DFT results

According to r2SCAN, Ga8Sn2O15 (C2/c) (wavelength: 633, thickness: 10) has a lowest plasma energy E<sub>p</sub> over electric-field directions of 1.44 eV, a ratio of the two largest principal plasma energies (smaller/larger) of 0.84, an optical transmission window width above the lowest-energy plasmon of 0.47 eV, a power reflection coefficient at 633 nm of 36 %, a LSPR quality factor −ε′/ε″ (λ = 633 nm) of 0.42 and a L* of 36. At the PBEsol level, Y<sub>5</sub>SrP<sub>2</sub>S<sub>4</sub> (P-3m1) (wavelength: 633, thickness: 10) shows an absolute reflectance anisotropy between polarizations at 633 nm of 4 points, a spectrally averaged (400–700 nm) volume-normalised absorption of a small nanosphere in water of 10.6 μm² per μm³, a spectrally averaged (700–1350 nm) volume-normalised absorption of a small nanosphere in water of 29.3 μm² per μm³ and an average interband ε<sub>2</sub> from 800 to 2500 nm of 13.3. At the r2SCAN level, AgPd<sub>2</sub>Mg (I4/mmm) shows a net spin moment of 0.0 μB/atom. At the ensemble Monte Carlo (on r2SCAN's valleys corrected by HSE06) level, Ag<sub>3</sub>LuTe<sub>3</sub> (R-3) (bands: hse06, direction: fastest, kelvin: 300, field: 100, length: 50) shows a peak electron drift velocity of 0.90 10⁷ cm/s, an electric field to reach 90% of the maximum electron drift velocity of 10 kV/cm, an electric field at peak electron drift velocity of 13 kV/cm, an electron drift velocity reduction from E<sub>peak</sub> to 2E_peak of 45 %, an electron v<sub>d</sub> (100 kV/cm) of 0.21 10⁷ cm/s and a mean electron energy ⟨E⟩ (F = 100 kV/cm) of 0.392 eV. At the r2SCAN level, FeGa3 (P42/mnm) shows a bulk elastic modulus of 118 GPa. At the r2SCAN level, In<sub>2</sub>HgTe<sub>4</sub> (R3) shows a cell volume per atom of 39 Å³/atom. Experimentally, In2HgTe4 (I-4) has a volume of 33.81 Å³/atom (diffraction). According to r2SCAN, Al2BiAs (I-42d) has an enthalpy of formation of -0.3 eV/atom. At the r2SCAN level, RbBaSnNbO6 (P63mc) shows a theoretical density of 5.86 g/cm3, an energy above the lowest-energy combination of other phases of 84 meV per atom and a cohesive energy of 5.48 eV/atom. According to HSE06, MgP<sub>4</sub>Te (Pmn2<sub>1</sub>) has a theoretical energy gap of 0.4 eV. At the r2SCAN+rVV10 level, Ba3Pt (P-3m1) shows a shear elastic modulus of 6 GPa and a tensile modulus of 16 GPa. At the r2SCAN level, Cu<sub>4</sub>MnGd (Cmmm) shows a shear elastic modulus of 48 GPa and a tensile modulus of 124 GPa. According to derived from displacements and Berry phases for the dielectric response (r2SCAN+U+rVV10), Cu<sub>2</sub>BF<sub>7</sub> (P-1) has a frequency of the softest polar mode of 134 1/cm. According to HSE06, chalcopyrite BeSiAs<sub>2</sub> has a cell volume per atom of 19 Å³/atom. At the r2SCAN+rVV10 level, Li<sub>3</sub>Nd<sub>2</sub>B<sub>3</sub>O<sub>9</sub> (P2<sub>1</sub>/c) (remark: 4f moments left out) shows a net spin moment of 0.0 μB/atom. According to r2SCAN+U, the (110) surface plane of W<sub>3</sub>Ca<sub>2</sub>O<sub>8</sub> (Cm) has a surface formation energy of 1.2 J/m2. At the HSE06 level, Y<sub>4</sub>O<sub>5</sub>S (P-3m1) shows a theoretical smallest direct gap of 4.50 eV, a theoretical density of 5.24 g/cm3 and an energy above the lowest-energy combination of other phases of 45 meV per atom.